Crystal & Space group & System & Method & Remark & Result & expt. \\
\hline
C$_{12}$H$_{24}$N$_2$S$_2$ & #2 & under 1.5 GPa pressure & LDA & - & mean electron mass 3.22 m_e & - \\
W3Mo4 & Fmm2 & at 6 GPa & EAM (force field) & - & volume 15 Å³/atom & - \\
Ti8SiC3 & R-3m & +2.4% biaxial strain in the (10-10) plane & r2SCAN & - & computed band gap 0.0 eV & - \\
MnCuO$_2$ & #2 & [100] axis strained uniaxially by +1% & vdW-DF2 & - & computed band gap 0.6 eV & - \\
CeGd2In3 & P4/mmm & - & PBEsol+U+SOC & - & density of states within about 0.2 eV of the Fermi level 1.409 states/eV per atom; largest spin moment on one atom 7.054 μB; largest orbital moment on one atom, in size 0.401 μB & - \\
PuNaKCl$_6$ & #8 & +3% equibiaxial strain in (001) & PBEsol & - & net moment 0.4 μB/atom & - \\
Al$_3$CuCo$_4$ & #47 & under 1.5 GPa pressure & AM05+SOC & - & net moment 0.1 μB/atom & - \\
Mn2Fe3Ni5 & P4/mmm & - & MEAM (force field) & - & shear modulus (Hill average) 67.41 GPa; Young's modulus (Hill average) 178.8 GPa; elastic constant C11 312.4 GPa; elastic constant C12 82.62 GPa; elastic constant C13 115.7 GPa; elastic constant C33 291.0 GPa & - \\
In$_2$CoSc$_3$ & #123 & under 5 GPa pressure & PBEsol+SOC & - & net moment 0.0 μB/atom & - \\
Pb$_2$AgCu$_3$Te$_6$ & #1 & [001] axis strained uniaxially by -1.5% & r2SCAN & - & longest distance from Te to its first shell of neighbours 2.977 Å; mean transverse strain 0.537 % & - \\
Fe$_2$RuCr & #123 & [110] axis strained uniaxially by +0.8% & BEEF-vdW & doubtful & net moment 0.6 μB/atom & - \\
AlAg$_2$Ti & #225 & - & LDA & - & volume 16 Å³/atom & - \\
Cu2Sb-type AlMnGe & - & [100] axis strained uniaxially by +1% & HSE06 & doubtful & volume 17 Å³/atom & unstrained AlMnGe (P4/nmm): volume 15.15 Å³/atom (diffraction) \\
Ti4MoCu3 & P4/mmm & - & r2SCAN & - & volume 15 Å³/atom & - \\
C$_{19}$H$_{14}$F$_6$N$_2$ & #2 & under 1.5 GPa pressure & HSE06+D3 & doubtful & hole mass (harmonic mean over directions) 3.976 m_e & - \\
Co$_5$Zr & #216 & - & LAK & - & density of states within about 0.2 eV of the Fermi level 0.994 states/eV per atom; spin polarisation near the Fermi level -51.67 %; largest spin moment on one atom 1.993 μB & - \\